Computed values

1. aluminium arsenide (AlAs), (110) slab, 6.0 Å thick layer: DFT (PBEsol) IP 5.4 eV [experiment: AlAs (F-43m): ionisation energy = 6 eV]
2. SnGe5 (Imm2), (010) surface, 18.5 Å film, hydrogen-capped: DFT (PBEsol) IP 4.1 eV
3. 3R-tungsten disulphide (R3m), free-standing 2D crystal, 2 ML: HSE06@PBE (remark: doubtful) IP 5.5 eV [experiment: WS2 (R3m): ionisation energy = 5.74 eV (film, 1 layer)]
4. Pb3S2Se (I4/mmm), (110) surface, 6.0 Å film: PBE0@PBE IP 5.0 eV
5. ordered GaTe₀.₅Se₀.₅, Se_Te⁰ in a sheet, 36 atoms/cell: DFT-LDA (remark: doubtful) IP 5.6 eV
6. In2BAs3 (P3m1), (11-20) surface, 8.0 Å film: DFT (PBEsol) IP 4.8 eV
7. ordered Ga₀.₇₅In₀.₂₅N (Cm), (010) slab, 6.6 Å thick layer: r2SCAN meta-GGA IP 5.8 eV
8. sodium bisulfide (NaHS) (P2₁/m), (100) slab, 11.3 Å thick layer: DFT-LDA IP 5.2 eV